DFT results

Experiment gives VCuRb2S4 (Fddd) a volume of 26.55 Å³/atom (293 K, diffraction). At the vdW-DF-cx level, VCuRb₂S₄ (Fddd) shows a volume of 25.8 Å³ per atom.

As measured, H3PO4 (P21/c) has a volume of 10.02 Å³/atom (diffraction). At the HSEsol level, phosphoric acid (P2₁/c) shows a volume of 10.3 Å³ per atom.

Measurements on Cs2SnI6 (Fm-3m) find a volume of 43.67 Å³/atom (293 K, diffraction). At the DFT-PBEsol level, cesium tin(IV) iodide double perovskite shows a volume of 42.8 Å³ per atom.

Measurements on SnNiCu2 (Fm-3m) find a volume of 13.26 Å³/atom (diffraction). At the optB86b-vdW level, SnNiCu₂ (Fm3̄m) shows a volume of 13.7 Å³ per atom.

In experiments on ZnS (P63mc), the volume is 19.81 Å³/atom (diffraction). According to revTPSS, wurtzite ZnS (P63mc) has a volume of 19.8 Å³ per atom.

According to DFT-PBE, β-pyrochlore Os₂CsO₆ has a volume of 14.9 Å³ per atom.

When NiAl (Pm-3m) is measured, the volume is 11.96 Å³/atom (diffraction). According to rev-vdW-DF2, B2 nickel monoaluminide has a volume of 11.9 Å³ per atom.

According to BLYP, chromium germanium carbide MAX phase has a volume of 11.9 Å³ per atom.

In the lab, MgMoO4 (C2/m) shows a volume of 13.23 Å³/atom (293 K, diffraction). At the r²SCAN+D3 level, wolframite-type MgMoO4 (P2/c) shows a volume of 10.8 Å³ per atom.

Experimentally, ZnMn2O4 (I41/amd) has a volume of 10.80 Å³/atom (diffraction). According to r²SCAN+U, zinc manganite (I4₁/amd) has a volume of 10.8 Å³ per atom.

Experiment gives Tl6SeI4 (P4/mnc) a volume of 37.04 Å³/atom (diffraction). According to HSE06+D3, thallium selenoiodide (P4/mnc) has a volume of 35.3 Å³ per atom.

When TiB2 (P6/mmm) is measured, the volume is 8.59 Å³/atom (diffraction). According to BLYP, AlB2-type TiB2 (P6/mmm) has a volume of 8.8 Å³ per atom.